Calculated properties

1. NiCuAl2 [P-6m2]: rSCAN (remark: doubtful) avg. Fermi velocity v_F 5.987 10⁵ m/s
2. SrSnO2 [P4mm]: LDA (remark: doubtful: the cell is unstable against strain in DFT) c11 103.6 GPa, c12 125.5 GPa, c13 54.78 GPa, c33 51.40 GPa, c44 34.56 GPa
3. HfPtSi2 [Pmc21], -2.4% biaxial strain in the (010) plane: LDA (remark: doubtful: it relaxed to a cell whose proportions differ from the given one's by over 8%) DOS within ~0.2 eV of E_F 0.446 states/eV per atom, energy relative to the unstrained structure 11.52 meV atom⁻¹, mean in-plane stress σ_∥ (positive = tensile) -5.251 GPa
4. CaF2 [Fm-3m], +1% biaxial strain in the (111) plane, other dimensions held: PBE hole effective mass (harmonic mean over directions) 1.884 m_0, energy relative to the unstrained structure 1.543 meV atom⁻¹, mean in-plane stress σ_∥ (positive = tensile) 1.619 GPa
5. tetragonal Hf₂Ag [I4/mmm]: r2SCAN ρ 12.57 g cm⁻³, mean nearest-neighbor separation 3.002 Å, a 3.204 Å, c-axis length 11.96 Å, mean distance d_avg of the 12 nearest atoms from the Ag site 3.069 Å
6. vacancy-ordered double perovskite cesium hexachlorostannate(IV): LDA calculated direct band gap 2.318 eV [measured: band gap 3.9 eV (vacancy-ordered double perovskite)]
7. cubic SrZrO3 [Pm-3m]: PW91 calculated direct band gap 3.573 eV
8. monoclinic Sn₂WO₅ [C2/m]: r2SCAN calculated direct band gap 2.852 eV
9. orthorhombic NaAlAsI [Fmmm], -1% biaxial strain in the (010) plane: MACE-MPA-0+D3(BJ) (machine-learned potential) energy relative to the unstrained structure 1.211 meV atom⁻¹, mean in-plane stress σ_∥ (positive = tensile) -0.758 GPa
10. alpha-MnTe [P63/mmc]: PET-OMat-S (machine-learned potential) (remark: doubtful: it relaxed to a cell whose proportions differ from the given one's by over 8%) V/N 23.2 Å³ per atom [measured: volume 26.62 Å³/atom (diffraction)]
11. WMo [R-3m], at 9 GPa: SevenNet-l3i5 (machine-learned potential) (remark: doubtful: it relaxed to a cell whose proportions differ from the given one's by over 8%) min. optical phonon freq. at Γ (imag. as negative) 53.91 cm^-1
12. hexagonal SnCdS₂ [P6̄m2]: vdW-DF2 V/N 33.8 Å³ per atom
13. PdNi3Si4 [Pm]: GFN1-xTB (tight binding) (remark: doubtful: it relaxed to a cell whose proportions differ from the given one's by over 8%) bulk modulus K 102 GPa
14. tetragonal Pt₂BC₂ [I4/mmm]: PBEsol formation energy 0.95 eV per atom
15. trigonal ordered In₀.₅Al₀.₅Sb [P3m1]: PBE Debye characteristic temperature from elastic data 225.6 K
16. ZrRu3C [Pm-3m], +4.5% shear strain between [001] and [110]: PBE calculated band gap 0.00 eV
17. rhombohedral CsNiP₃O₉ [R3]: PBE ρ 3.077 g cm⁻³, mean nearest-neighbor separation 1.680 Å, a 10.34 Å, c-axis length 7.493 Å, mean distance d_avg of the 9 nearest atoms from the Cs site 3.187 Å
18. cubic ordered Sc₀.₇₅Al₀.₂₅N [P4̄3m], -0.75% uniaxial strain along [110]: SevenNet-0+D3(BJ) (machine-learned potential) min. optical phonon freq. at Γ (imag. as negative) 209.9 cm^-1
19. cubic cobalt metal [Im3̄m]: PBE net spin moment 1.70 μ_B/atom [measured: saturation moment per atom 1.41 μB (bcc)]
20. orthorhombic SnFeGe [Ima2], spins ferromagnetic: r2SCAN net spin moment 0.58 μ_B/atom
21. rhombohedral Cu₃Zn [R3̄m]: PBEsol DOS within ~0.2 eV of E_F 0.279 states/eV per atom, avg. Fermi velocity v_F 10.30 10⁵ m/s
22. GaSbSeTe₂, 2D sheet: r2SCAN calculated band gap 0.25 eV
23. rhombohedral caesium hexafluorobromate [R3̄]: SevenNet-l3i5 (machine-learned potential) formation energy -1.61 eV per atom
24. orthorhombic CoPdGeSi [Pmn2₁]: PBE DOS within ~0.2 eV of E_F 0.339 states/eV per atom